Computed values

Fe4Ge2B (space group I4/mcm) by r²SCAN => volume 12.0 Å³/atom
ordered Sr$_{0.5}$Ca$_{0.5}$UO$_{4}$ (space group No. 12) by HSE => calculated least direct gap 3.69 eV
intermetallic TaNi$_{4}$Be (space group No. 129) by r²SCAN => bulk modulus 229 GPa
sodium molybdenum oxide NaMoO$_{2}$ (space group No. 166) by r²SCAN => density 5.97 g/cm³, cohesive energy 4.92 eV/atom, states at Fermi level 0.109 per eV per atom
Bi8GeV7O32 (space group P1) by r²SCAN => formation energy -2.01 eV/atom
HfSiS$_{4}$ (space group No. 12), (001)-oriented surface by r²SCAN => surface energy 0.03 J/m2
Zn$_{8}$P$_{2}$SeS$_{3}$Br$_{2}$ (space group No. 81) by derived from HSE06, and from the study of doping limits (r²SCAN, against HSE06's band edges) => span between the two doping limits 0.55 eV
Sc$_{2}$Mg$_{2}$Zr$_{4}$Nb$_{2}$Al$_{9}$ (space group No. 187) by r²SCAN (remark: the magnetic order is undecided) => largest atomic moment 0.34 μB, magnetisation 0.07 T, size of the spin polarisation at Fermi level 0.00 %, lead of parallel spins over the best other order 5 meV per magnetic atom
intermetallic Co$_{2}$RhPd$_{2}$ (space group No. 139) by r²SCAN => density 10.77 g/cm³, cohesive energy 4.62 eV/atom, states at Fermi level 0.79 per eV per atom
Y2HfO5 (space group Pnma) by r²SCAN => volume 13.7 Å³/atom
zirconium osmium silicide ZrOs$_{2}$Si$_{2}$ (space group No. 139) by r²SCAN => density 11.13 g/cm³, energy above competing phases 39 meV/atom, cohesive energy 6.91 eV/atom, states at Fermi level 0.36 per eV per atom
Ba$_{8}$Sn$_{3}$Sb$_{4}$O$_{24}$ (space group No. 65) by r²SCAN => volume 14.4 Å³/atom
Zn$_{3}$AsTe$_{2}$ (space group No. 164) by r²SCAN+rVV10 => volume 26.2 Å³/atom
zirconium tungsten oxide ZrW$_{3}$O$_{8}$ (space group No. 186) by r²SCAN => bulk modulus 176 GPa
titanium platinum silicide TiPtSi (space group No. 216) by GGA-PBEsol => density 9.03 g/cm³, energy above competing phases 94 meV/atom
intermetallic Y$_{5}$Sn$_{4}$ (space group No. 62) by GGA-PBEsol => magnetic moment 0.00 μB/atom
lithium niobium nickel antimonide Li$_{2}$NbNi$_{5}$Sb$_{2}$ (space group No. 139) by r²SCAN => magnetic moment 0.00 μB/atom
NaBi$_{7}$Cu$_{7}$RuO$_{8}$Se$_{8}$ (space group No. 6) by HSEsol => calculated band gap 0.89 eV
iron niobium oxide FeNbO$_{4}$ (space group No. 109) by r²SCAN+U => volume 11.2 Å³/atom [observed: FeNbO4 (P2/c): volume 10.82 Å³/atom (diffraction)]
barium iridium silicide BaIrSi (space group No. 64), (100)-oriented surface by r²SCAN => surface energy 0.53 J/m2
tungsten germanide W$_{5}$Ge$_{3}$ (space group No. 129) by r²SCAN => formation energy 0.09 eV/atom
thulium silver sulfide TmAgS$_{2}$ (space group No. 109) by r²SCAN => volume 21.3 Å³/atom
Ga$_{2}$SbSe$_{2}$ (space group No. 166), (0001)-oriented surface by r²SCAN+D4 => ionization potential 4.14 eV
iron nickel boride FeNiB (space group No. 69) by r²SCAN => density 7.83 g/cm³, energy above competing phases 55 meV/atom, cohesive energy 5.38 eV/atom, states at Fermi level 0.56 per eV per atom